First-principles data

PBEsol run on rhombohedral magnesium zirconium trioxide (R3̄, no. 148) (remark: doubtful: it includes the strain energy of another functional's geometry) finished: formation energy = -3.17 eV/atom
r2SCAN+D4 run on cubic LiIn (Pm3̄m, no. 221) (remark: doubtful: it includes the strain energy of another functional's geometry) finished: formation energy = -0.34 eV/atom
PBEsol run on orthorhombic Ti₂CN (Pmmn, no. 59) finished: formation energy = -1.47 eV/atom
PET-MAD-S 1.6 (machine-learned potential) run on B2 IrAl finished: formation energy = -1.05 eV/atom; vs experimental value: formation enthalpy = -185.5 kJ/mol (powder, direct synthesis calorimetry)
r2SCAN run on rhombohedral AgGaNBr (R3m, no. 160) finished: formation energy = -0.27 eV/atom
SevenNet-0 (machine-learned potential) run on orthorhombic zinc metasilicate (Ibam, no. 72) finished: formation energy = -2.28 eV/atom; vs experimental value: ZnSiO3 (phase not stated): formation enthalpy = -1232 kJ/mol (298 K)
r2SCAN run on Li2O (Fm-3m) (remark: doubtful: it includes the strain energy of another functional's geometry) finished: formation energy = -1.94 eV/atom; vs experimental value: formation enthalpy = -142.4 kcal/mol (fluorite type, 298 K)
LDA run on Hg3ZnSe2S2 (Pm) finished: formation energy = -0.36 eV/atom
PBE run on strontianite (strontium carbonate) finished: formation energy = -2.32 eV/atom; vs experimental value: formation enthalpy = -1220.1 kJ/mol (298 K)
LDA run on hexagonal InGa₂N₃ (P6₃/mcm, no. 193) (remark: doubtful: it includes the strain energy of another functional's geometry) finished: formation energy = 0.01 eV/atom
MACE-MPA-0 (machine-learned potential) run on orthorhombic ordered Ta₀.₅Nb₀.₅MoAl₆ (Pmmm, no. 47) finished: formation energy = -0.36 eV/atom
PET-OMat-S (machine-learned potential) run on Ge7C (P-3m1) finished: formation energy = 0.34 eV/atom